Computed values

r2SCAN meta-GGA predicts that the UPtZn(102) surface (Pnma) has a surface energy of 1.37 J m⁻².

r2SCAN meta-GGA predicts that Pd23CuSb12Te12 (R3) has a formation energy from the elements of -0.38 eV per atom.

r2SCAN meta-GGA predicts that Rb2Ti4O9 (C2/m) has a volume per atom of 13.9 Å^3/atom.

rev-vdW-DF2 predicts that Tl2Se (P-3m1) has a D_calc of 8.26 g/cm3, a ΔE vs. competing phases of 8 meV/atom and an electronic density of states at the Fermi level N(EF) of 0.04 per eV per atom. In the lab, Tl2Se (tetragonal, P4/n) shows a density of 9.05 g/cm³.

r2SCAN meta-GGA gives PrTh (R-3m) a formation energy from the elements of 0.01 eV per atom.

r2SCAN meta-GGA predicts that SrCu4Si (Cmmm) (remark: −2.87 eV and −2.71 eV on other faces) has a ΔE_S* (r2SCAN) of -2.04 eV.

r2SCAN meta-GGA gives Ag2MgSnSe4 (I-4) a formation energy of the most stable exchange antisite pair of 0.28 eV.

r2SCAN meta-GGA predicts that CuInO3 (R3m) has a D_calc of 6.67 g/cm3, a ΔE vs. competing phases of 85 meV/atom, a cohesive energy per atom of 4.12 eV per atom and an electronic density of states at the Fermi level N(EF) of 0.34 per eV per atom.

the study of a defect in HSE06 (with r2SCAN's lattice and size correction) predicts that substitutional vanadium on the Zn site in Zn2GeSiN4 (P2_1) has a HSE06 donor charge transition level below the conduction band minimum of 1.10 eV and a HSE06 energy separation between the deepest defect level and the nearest band edge of 1.10 eV.

HSE06 hybrid DFT predicts that AgInGeS4 (I-4) has a computed VBM–CBM gap of 2.63 eV.

r2SCAN meta-GGA gives Mg6SnO8 (Fm-3m) an EST (hole) of 0.508 eV and an ε_STH − ε_VBM of 1.69 eV.

r2SCAN meta-GGA gives the SrPt2InGe(112) surface (P4/nmm) a surface energy of 0.83 J m⁻².

r2SCAN+U gives VO(AsO4) (P4/n) a G of 38 GPa and a Young modulus of 86 GPa.

r2SCAN+D4 gives the (0001) surface of 2H-MoTe2 (P63/mmc) a surface energy of 0.16 J m⁻².

r2SCAN+rVV10 predicts that orthorhombic Ba2YCu3O7 has a formation energy from the elements of -2.12 eV per atom. Measurements on it find a formation enthalpy of -2660 kJ/mol (solution calorimetry).

r2SCAN+rVV10 predicts that Rb2S3 (Cmc2_1) has a computed minimum direct band gap of 1.64 eV.

r2SCAN+rVV10 predicts that La4Pt2I (R-3m) has a formation energy from the elements of -1.07 eV per atom.

HSE06 hybrid DFT gives Sr7Mn4GaSb4O24 (P1) a D_calc of 5.80 g/cm3 and a ΔE vs. competing phases of 66 meV/atom.

r2SCAN meta-GGA gives CaLaAuSi3 (Fmmm) a bulk modulus K of 87 GPa.

an optimally tuned hybrid (PBE-based, with a spin-orbit correction) predicts that Cd3In2S6 (P3m1) has a computed energy difference ΔEg between the smallest direct and fundamental band gaps using the optimally tuned (OT) hybrid of 0.00 eV.

r2SCAN meta-GGA gives the (110) surface of Mg2Pt3B (P4332) a work function φ of 3.76 eV.

DFT (PBEsol) gives the La5CuBi3(10-10) surface (P6_3/mcm) a surface energy of 0.79 J m⁻².

RPBE predicts that the (010) surface of Mn4FeGe (Cmmm) (remark: on the Mn side of (010), next to Mn) has a RPBE activation energy for CO* dissociation of 0.70 eV, a CO dissociation TS energy (RPBE) of -0.72 eV and a dissociative chemisorption energy of CO with fragments on neighbouring sites at the RPBE level of -2.17 eV.

derived from HSE06, and from the study of doping limits (r2SCAN+rVV10, against HSE06's band edges) gives Cu2CdSnTe2S2 (Fmm2) an energy difference between the n-type and p-type doping limits of 0.49 eV.